First-principles data

Within GW (G0W0@r2SCAN), monoclinic InTaO4 (start: r²SCAN) is found to have a computed band gap of 5.76 eV.
Lu2WO6 in P2/c, No. 13 was studied in an optimally tuned hybrid with spin-orbit coupling, where its computed band gap equals 5.31 eV.
Within HSE06, Zn3(PO4)2 in C2/c, No. 15 is found to have a computed band gap of 5.63 eV.
tetradymite (Bi2Te2S) in R-3m was studied in HSE06, where its computed band gap equals 0.84 eV. Measurements on it find a band gap of 0.22 eV (polycrystal, from the Seebeck coefficient against temperature).
Within HSE06, CuAlSnSe4 in I-4, No. 82 is found to have a computed band gap of 1.59 eV. When CuAlSnSe4 (tetragonal) is measured, the band gap is 1.9 eV.
K5AgI4 in I4/mmm, No. 139 was studied in HSE06, where its computed band gap equals 2.07 eV.
YCuW2O8 in P2/c, No. 13 was studied in HSE06, where its computed band gap equals 2.10 eV.
Within HSE06, Ag2GaBS4 in I-4 is found to have a computed band gap of 2.82 eV.
MgHgSeS in P3m1 was studied in TASK, where its computed band gap equals 1.58 eV.
CdSnO3 in Pnma was studied in DD-RSH-CAM with spin-orbit coupling, where its computed band gap equals 3.54 eV. Experiment gives CdSnO3 (Pnma) an optical gap of 3.0 eV (at an unstated temperature).
Na2Ga5Ge3 in P-4m2 was studied in r2SCAN, where its computed band gap equals 0.00 eV.
Ga2GeS in I-42d, No. 122 was studied in DD-r2SCANH with spin-orbit coupling, where its computed band gap equals 1.49 eV.
Within HSE06, Ti3SnO8 in Immm, No. 71 is found to have a computed band gap of 3.38 eV.
weberite-type Y3TaO7 in C2221, No. 20 was studied in HSE06, where its computed band gap equals 5.17 eV.
Within HSE06, NaSrTa2O6F in Imma, No. 74 is found to have a computed band gap of 5.28 eV.
Within HSE06, RbGe in I41/acd, No. 142 is found to have a computed band gap of 1.49 eV.
Within DD-r2SCANH with spin-orbit coupling, Sr3GaN3 in P63/m is found to have a computed band gap of 1.79 eV.
Within HSE06, Ba2BiInS5 in Cmc21, No. 36 is found to have a computed band gap of 2.33 eV. As measured, Ba2BiInS5 (Cmc21) has an optical gap of 1.55 eV (powder, 298 K, diffuse reflectance).
Y3Cu5 in Cmcm, No. 63 was studied in r2SCAN, where its computed band gap equals 0.00 eV.
Within r2SCANh, SiTeS in C2/m, No. 12 is found to have a computed band gap of 2.23 eV.
Within DD-RSH-CAM with spin-orbit coupling, Mg4Te3S in P-4m2, No. 115 is found to have a computed band gap of 3.39 eV.
Within r2SCAN+rVV10, CuIn4 in Im-3m is found to have a computed band gap of 0.00 eV.
wittichenite (BiCu3S3) was studied in r2SCAN+rVV10, where its computed band gap equals 0.91 eV. As measured, it has an optical gap of 1.4 eV (direct forbidden Tauc fit, optical absorption).
Within r2SCAN, InGa2AlO6 in P-1 is found to have a computed band gap of 3.04 eV.